Calculated properties

WC run on AgAu (P4/mmm) finished: volume = 17 Å³/atom
SevenNet-0 (machine-learned potential) run on austenite (iron) finished: volume = 11 Å³/atom; vs experiment: volume 11.58 Å³/atom (diffraction)
PBE+D3(BJ) run on BiSbSTe2 (Cm) finished: volume = 30 Å³/atom
MACE-MPA-0+D3(BJ) (machine-learned potential) run on Sr2HfTiO6 (P4/mbm) finished: volume = 13 Å³/atom
r2SCAN+rVV10 run on Ga3AsP2 (Cc) finished: volume = 21 Å³/atom
DFT (r2SCAN) run on BaAl4 (I4/mmm) finished: volume = 24 Å³/atom
DFT (r2SCAN) run on ordered HgSe0.8Te0.2 (I-4m2) finished: volume = 31 Å³/atom
PET-MAD-S 1.6 (machine-learned potential) run on ordered GaSb0.5P0.5 (P-4m2) finished: volume = 24 Å³/atom